Calculated properties

CoNiSi2 (Pmm2), Zn substituting for Ni, 25% Zn; GGA-PBE; a-axis length 3.125 Å; length of lattice vector b 3.187 Å; c-axis lattice parameter 4.740 Å; average distance from the dopant site to its 6 nearest neighbors 2.490 Å; ΔV/V (per-atom volumes) 2.993 %
Hf2ZrCN2 (I4mm); GGA-PBEsol; atomic volume 11.8 Å^3/atom
HfSnSe2Te2 (Pm), neutral Se vacancy (next to 1 Hf and 2 Sn), 24-atom cell; rev-vdW-DF2; density of states within about 0.4 eV of the Fermi energy 0.303 states/eV per atom
niccolite (NiAs), (11-20) surface, 7.3 Å film; revPBE (remark: doubtful: it includes the strain energy of another functional's geometry); E_surf 0.87 J m⁻²
HfVN2 (No. 187); GGA-PBEsol (remark: doubtful: it includes the strain energy of another functional's geometry); formation energy -1.54 eV atom⁻¹
Mn2CoNiAl2Si2 (No. 115); PET-OMat-S (machine-learned potential); atomic volume 11.2 Å^3/atom
InSbTe3 (R3m), sheet, 3 layers; PBE+D3(BJ) (remark: doubtful); vacuum work function 4.49 eV
HfZr2TiSi4 (No. 6), neutral titanium antisite on the zirconium site (site 2 of 2), 32-atom cell, from the pure elements; GGA-PBEsol; ΔEf 0.40 eV
Ga3Al2P3As2 (No. 160), (11-20) surface, 5.8 Å film; DFT-LDA; E_surf 0.99 J m⁻²
Mg2SSe (P3m1), (11-20) surface, 6.2 Å film; HSE06@PBE; CBM depth below vacuum 2.89 eV
Hf4CN (No. 65), (010) surface, 7.5 Å film; GGA-PBEsol; density of states within about 0.2 eV of the Fermi energy 0.808 states/eV per atom
CdI2-type FeBr2 (No. 164), two-dimensional structure, 2 layers; RPBE; vacuum work function 5.00 eV
YSc2In2N5 (No. 44), (010) surface, 9.2 Å film; r2SCAN meta-GGA; E_surf 1.05 J m⁻²
cubic perovskite SrTiO3; WC; calculated band gap Eg 1.78 eV [lab value: band gap 3.3 eV (cubic perovskite, indirect, approximate)]
Ta6Mo (C2/m), (001) surface, 14.5 Å film; r2SCAN meta-GGA; vacuum work function 3.78 eV
ordered Hf0.5Zr0.5O2 (No. 119), (100) surface, 6.0 Å film; MACE-MPA-0 (machine-learned potential); E_surf 0.89 J m⁻²
Li3PS4 (I-42m), (100) surface, 11.2 Å film; DFT-LDA; ionization energy 5.68 eV
Ag2AlGaTe4 (No. 82); DFT-LDA; electron effective mass m* 0.06 m0
BaFeCoAs2 (No. 119); MACE-MPA-0 (machine-learned potential); GH 33.93 GPa; VRH Young's modulus 90.15 GPa; elastic stiffness c11 143.1 GPa; elastic stiffness c12 48.77 GPa; elastic stiffness c13 76.18 GPa; elastic stiffness c33 101.5 GPa
RhPt (No. 166), (11-20) surface, 5.5 Å film; GGA-PBE; E_surf 2.15 J m⁻²
Sb2SeTe2 (Pm); MACE-MPA-0+D3(BJ) (machine-learned potential); atomic volume 29.8 Å^3/atom [lab value: Sb2SeTe2 (R-3m): volume 30.32 Å³/atom (302 K, diffraction)]
ordered Sc0.5In0.5N (No. 166), (11-20) surface, 4.9 Å film; PET-OMat-S (machine-learned potential); E_surf 2.04 J m⁻²
LiBiO3 (No. 167), (11-20) surface, 5.5 Å film; GGA-PBE; CBM depth below vacuum 6.55 eV
hexagonal La2O3 (P-3m1), N substituting for O (6-fold site), under +1.5% of biaxial strain in the (0001) plane, 1 in 18; SevenNet-0 (machine-learned potential); substitution energy E_sub 4.89 eV